Simulation summary

1. PbSi2C3 (Imm2), +2.4% uniaxial strain along [010]: WC calculated band gap 0.49 eV
2. niobia (Pmm2): PBEsol calculated band gap 1.38 eV; vs lab value: Nb2O5 (phase not stated): band gap = 3.4 eV (approximate)
3. GeZrO4 (P-4m2): r2SCAN calculated band gap 1.60 eV
4. rubidium hexachloropalladate (Fm-3m), on the lattice of Cs2PdCl6: HSE06@PBE calculated band gap 2.68 eV
5. NbW2Mo2 (Fmmm), +2% biaxial strain in the (100) plane: PBE calculated band gap 0.00 eV
6. InGa2N3 (I-4m2), +1% uniaxial strain along [001]: PBE calculated band gap 0.49 eV
7. TaNbP2 (Imm2), +1.5% biaxial strain in the (001) plane: rev-vdW-DF2 calculated band gap 0.00 eV
8. CdSnTe2 (P4mm): HSE03 calculated band gap 0.00 eV
9. rock-salt gallium(III) nitride (Fm-3m), +0.8% uniaxial strain along [111]: RPBE calculated band gap 0.37 eV; vs lab value: unstrained GaN (hexagonal): band gap = 3.4 eV (298 K, direct, approximate)
10. ordered Zr0.25Hf0.75O2 (Cmmm), on the lattice of ZrTi3O8: LDA calculated band gap 4.09 eV
11. ordered GaP0.5As0.5 (Pmn21): GW (G₀W₀@PBE) calculated band gap 1.57 eV; vs lab value: GaP0.5As0.5 (alloy, F-43m): band gap = 2.0 eV (300 K)
12. ordered Sn0.5Si0.5O2 (P2): PBE calculated band gap 2.72 eV
13. melilite-type Sr2MgGe2O7: HSE06@PBE calculated band gap 5.47 eV
14. Hf2Ti2CN3 (R3m): PBEsol calculated band gap 0.00 eV
15. tungsten mononitride (P63mc), started as wurtzite: PBEsol calculated band gap 0.00 eV
16. cesium dibromochloride (P4/mmm): HSE06@PBE (remark: doubtful: the step to a band edge, which was taken from another method's bands, may not hold here) calculated band gap 2.84 eV
17. ZrNbSi2 (Pmm2), on the lattice of TiNbSi2: LDA calculated band gap 0.00 eV
18. AlSb (F-43m): HSE06 calculated band gap 1.73 eV; vs lab value: band gap = 1.6 eV (300 K)
19. MgZn5O6 (P3m1), +1% biaxial strain in the (0001) plane: PBEsol calculated band gap 0.94 eV
20. ScBiO3 (Cc), -3.6% biaxial strain in the (100) plane, other dimensions held: PBEsol calculated band gap 2.34 eV
21. ZrTiO4 (Cmmm), +1% biaxial strain in the (001) plane: HSE03 calculated band gap 3.31 eV; vs lab value: unstrained ZrTiO4 (alloy, Pbcn): band gap = 3.65 eV (diffuse reflectance at room temperature)
22. ZrSi2C2Sn (P3m1): LDA calculated band gap 0.00 eV
23. Ba2BiTaO6 (I4/m), +2.4% uniaxial strain along [001]: HSE06@PBE calculated band gap 3.82 eV; vs lab value: Ba2BiTaO6 (R-3): band gap = 3.2 eV (film, 40 nm, optical absorption)
24. ordered ScGa0.5Al0.5O3 (R3): r2SCAN calculated band gap 4.99 eV